{"compound": "Ni6MnV", "space_group": "#65", "method": "r²SCAN+rVV10", "net magnetization [Bohr magnetons per atom]": 0.49}
{"compound": "LiAgS", "space_group": "Cmme", "method": "r²SCAN", "net magnetization [Bohr magnetons per atom]": 0.00}
{"compound": "Pd3SeS3Cl2", "space_group": "#8", "method": "r²SCAN+rVV10", "average volume per atom [Å^3/atom]": 20.5}
{"compound": "CsCo2In9", "space_group": "P6/mmm", "method": "r²SCAN", "modulus of rigidity (G) [GPa]": 35.5, "modulus of elasticity [GPa]": 88}
{"compound": "SrAl2O4", "space_group": "R-3", "method": "r²SCAN", "net magnetization [Bohr magnetons per atom]": 0.00}
{"compound": "LuCu5S4", "space_group": "C2/m", "system": "no spin", "method": "PBE", "ΔEf [eV atom⁻¹]": -0.56}
{"compound": "Rb2SnCl6", "space_group": "Fm-3m", "method": "r²SCAN+rVV10", "average volume per atom [Å^3/atom]": 27.9, "measured": "volume 28.94 Å³/atom (diffraction)"}
{"compound": "IrF9", "space_group": "P-3m1", "method": "PBE", "density [g/cc]": 2.71, "energy relative to the most stable decomposition products [meV per atom]": -2, "cohesive energy (E_coh) [eV atom⁻¹]": 2.83}